1. YbNi$_{4}$Cd (No. 216): PBEsol lattice parameter a 6.892 angstrom [experimental value: a = 6.983 Å]